## ZrTiC2 in R-3m
WC results
density of states within about 0.4 eV of the Fermi level: 0.172 states/eV per atom

## Au in Fm-3m, (001) surface, 10.3 Å film
r²SCAN results
density of states within about 0.2 eV of the Fermi level: 0.252 states/eV per atom

## rhombohedral aluminium phosphide (0001) surface in No. 166, 6.6 Å thick film
GGA-PBEsol results
surface energy: 0.81 J/m2

## TaN in P-62m, (10-10) surface, 10.5 Å film
optB88-vdW results
work function: 3.64 eV
expt.: TaN (phase not stated): work function 4.3 eV (film, approximate, gate metal)

## hexagonal RbPb2PBr2 in No. 187, P-site Ge, 1 out of 4
GGA-PBEsol results
remark: doubtful: the moment doesn't fit the electron count, so bands are partly filled on this k-mesh
net spin moment of the cell: 0.556 μB
largest spin moment on one atom: 0.178 μB

## orthorhombic Nb6AsP5 in No. 44
SevenNet-l3i5 (machine-learned potential) results
lowest optical phonon at the zone centre (negative if imaginary): 105.0 cm⁻¹

## trigonal GaAlSb2 in No. 156, neutral Ga vacancy (site 2 of 3), 36-atom simulation cell, with respect to the elemental phases
TPSS results
remark: doubtful: it includes the strain energy of another functional's geometry
defect formation energy: 1.87 eV

## zinc-blende cadmium(II) oxide
GGA-PBEsol results
lattice constant a: 5.073 Å

## antifluorite magnesium silicide (110) surface, 6.7 Å thick film
WC results
remark: doubtful: it includes the strain energy of another functional's geometry
surface energy: 0.97 J/m2

## cobalt, (111)-oriented film, approx. thickness 8 Å, Au instead of the outermost Co
AM05 results
work function: 5.28 eV

## HfZrAs2 in P-6m2
PBE+SOC results
density of states within about 0.4 eV of the Fermi level: 0.339 states/eV per atom

## trigonal ScGe2SbTe5 in No. 156
rev-vdW-DF2 results
lattice constant a: 4.213 Å
lattice constant c: 17.07 Å

## monoclinic PdCdO3 (010) surface in No. 9, 7.1 Å thick film
GGA-PBE results
remark: doubtful: it includes the strain energy of another functional's geometry
surface energy: 0.40 J/m2

## trigonal InGa2PAs2 (11-20) surface in No. 156, 6.2 Å thick film
GGA-PBE results
calculated smallest direct gap: 0.739 eV

## MgCd2O3 in P3m1, (11-20) surface, 7.0 Å film
r²SCAN results
surface energy: 0.96 J/m2

## CsCl-type potassium iodide (110) surface, 9.2 Å thick film
HSEsol results
calculated smallest direct gap: 3.886 eV
expt.: bulk KI (rocksalt, Fm-3m): band gap 6.2 eV